{"formula": "B19 PtV", "experiment": "PtV (P4/mmm): volume 14.08 Å³/atom (diffraction)", "xc": "MACE-MPA-0 (machine-learned potential)", "volume [Å³/atom]": 14.3}
{"formula": "Bi2SnHf6", "sg": "P-62m", "xc": "r²SCAN", "bulk modulus [GPa]": 116}
{"formula": "GaIn5Se6", "sg": "Cm", "xc": "HSE06+D3", "theoretical band gap [eV]": 1.27}
{"formula": "LaCsOTe", "sg": "R3m", "xc": "r²SCAN", "energy of formation [eV/atom]": -2.12}